DFT results

LaSeAt (R-3m) by DFT (LDA) => calculated band gap E_g 2.12 eV
Zr2InAs (R3m) by AM05 => calculated band gap E_g 0.00 eV
Cd3ZnS4 (P-4m2) by GW (G₀W₀@PBEsol) => calculated band gap E_g 2.04 eV
Sc2InGaN4 (Cmmm), (100)-plane biaxial strain: +2.4% by DFT-HSE06 => calculated band gap E_g 1.09 eV
LaAgSi (I41md), +2.4% biaxial strain in the (001) plane by DFT (LDA) => calculated band gap E_g 0.00 eV
Ta4Cr (R-3m) by OFR2 => calculated band gap E_g 0.00 eV
ZrAu2Ga (Fm-3m), constrained to the ZrCu2Ga lattice by DFT-HSE06 => calculated band gap E_g 0.00 eV
zinc-blende ZnS (F-43m), +2% uniaxial strain along [001] by DFT-HSE06 => calculated band gap E_g 3.32 eV; vs experiment: unstrained ZnS (zinc blende, F-43m): band gap 3.7 eV
Rb2PbZnF6 (Fm-3m) by DD-PBE0 => calculated band gap E_g 7.49 eV
EuC2 (I4/mmm) by mBEEF => calculated band gap E_g 0.00 eV
BiCu2Sn4 (R-3m) by DFT-HSE06 => calculated band gap E_g 0.00 eV
Ge3Si7 (R3m), (0001)-plane biaxial strain: -0.75% by DFT-HSE06 => calculated band gap E_g 0.99 eV; vs experiment: Si0.70Ge0.30 (alloy, amorphous): optical gap 1.5 eV (film, hydrogenated (a-Si1-xGex:H))
V8Pd (I4/mmm) by SG4 => calculated band gap E_g 0.00 eV
Cs2KAuF6 (Fm-3m) by DFT (LDA) (remark: doubtful: a missing or small moment may come from starting with too little spin, or none) => calculated band gap E_g 0.00 eV
BiSeBr (P63mc), (0001)-plane biaxial strain: +0.75% by RS-DDH+SOC => calculated band gap E_g 1.18 eV; vs experiment: unstrained BiSeBr (Pnma): band gap 1.5 eV (experimental value quoted from Springer Materials)
ZnCdP4 (Pc) by DSH => calculated band gap E_g 2.18 eV